Calculated properties

DFT-PBEsol predicts that the (100) surface of Nb2W3Mo2 (space group C2/m) (9.9 Å film) has a vacuum work function of 3.92 eV.
DFT-r2SCAN gives the (110) surface of TiTaRe2 (space group Fm-3m) (6.7 Å film) a vacuum work function of 4.80 eV.
rVV10+SOC predicts that a nanosheet of InSbSeTe2 (space group R3m) (2-layer-thick film) (remark: doubtful) has a vacuum work function of 5.20 eV.
DFT (LDA) predicts that the (100) surface of AgNiIn (space group I4mm) (6.3 Å film) has a vacuum work function of 4.35 eV.
DFT-PBE predicts that the (010) NbSn2 surface (space group Fddd) (7.4 Å thick film) has a vacuum work function of 4.07 eV.
In experiments on the (111) surface of Pd (Fm-3m), the work function is 5.44 eV ((111) face). DFT-PBEsol gives the (111) fcc palladium surface (6.8 Å thick film) a vacuum work function of 5.36 eV.
DFT-r2SCAN gives the (11-20) silver indium ditelluride surface (space group R-3m) (8.4 Å thick film) a vacuum work function of 4.80 eV.
DFT-PBEsol gives a (10-10) thin film of zirconium mononitride (around 8 angstroms thick, outermost zirconium swapped out for titanium) a vacuum work function of 2.63 eV.
r2SCAN+rVV10 predicts that the (110) TiVCN surface (space group P4/mmm) (4.1 Å thick film) has a vacuum work function of 3.29 eV.
rSCAN predicts that the (100) NbRuAl2 surface (space group I-4m2) (7.9 Å thick film) has a vacuum work function of 4.48 eV.
PBE+D3(BJ) predicts that a nanosheet of SnCuO2 (space group P4mm) (3-layer-thick film) has a vacuum work function of 5.12 eV.
DFT-r2SCAN predicts that the (100) ordered Mg0.5Zn0.5O surface (space group Cmmm) (11.8 Å thick film) has a vacuum work function of 6.04 eV.